Calculated properties

RuSb2 (Pa-3) by r2SCAN => theoretical band gap 0.0 eV; vs measured: RuSb2 (orthorhombic marcasite-type, Pnnm): band gap 0.29 eV (single crystal, electrical resistivity)